Calculated properties

When a (11-20)-oriented InAlPAs surface (space group P3m1, No. 156) (t_film = 8.2 Å) is calculated with HSE06@PBE, the ionization energy is 5.7 eV.
When a (010)-oriented Ga₃PAs₂ surface (space group Imm2, No. 44) (t_film = 12.0 Å) is calculated with r2SCAN, the ionization energy is 5.3 eV.
We ran LAK on the (010) surface of GaAl2PAs2 (space group Imm2) (12.0 Å film) and found that its ionization energy is 5.6 eV.
When the (100) surface of LiSbF2Br2 (space group Pmn21) (7.8 Å film) is calculated with PBE0@PBE, the ionization energy is 7.7 eV.
We ran MS2 on the (110) surface of zinc-blende GaAs (space group F-43m) (4.1 Å film) and found that its ionization energy is 5.4 eV. When the (110) surface of GaAs (F-43m) is measured, the ionisation energy is 5.5 eV (zinc blende, single crystal, (110) face, cleaved in UHV).
When a sheet of ZrTiSeO5 is calculated with HSEsol (remark: doubtful), the ionization energy is 7.3 eV.
When the (010) surface of GeSiO4 (space group Cmmm) (9.2 Å film) is calculated with HSE06@PBE, the ionization energy is 8.9 eV.
We ran LDA on a nanosheet of InAl₂GaSe₆ (space group Cm, No. 8) (1L nanosheet) (remark: doubtful) and found that its ionization energy is 5.8 eV.
We ran r2SCAN on a nanosheet of GeSb₂Te₄ (space group R3m, No. 160) (2-layer-thick film) (remark: doubtful) and found that its ionization energy is 5.2 eV.
We ran rSCAN on a (110)-oriented rutile TiO₂ surface (space group P4₂/mnm, No. 136) (t_film = 16.2 Å) and found that its ionization energy is 7.7 eV. When the (110) surface of TiO2 (P42/mnm) is measured, the ionisation energy is 8.2 eV ((110) face).
We ran HSE06 on a (001) surface slab of PbS (thickness ~15 Å, Sn replacing the outermost Pb atoms) and found that its ionization energy is 4.7 eV.
When a nanosheet of 3R-MoSSe (space group R3m, No. 160) (4-layer-thick film) is calculated with SCAN (remark: doubtful), the ionization energy is 3.8 eV.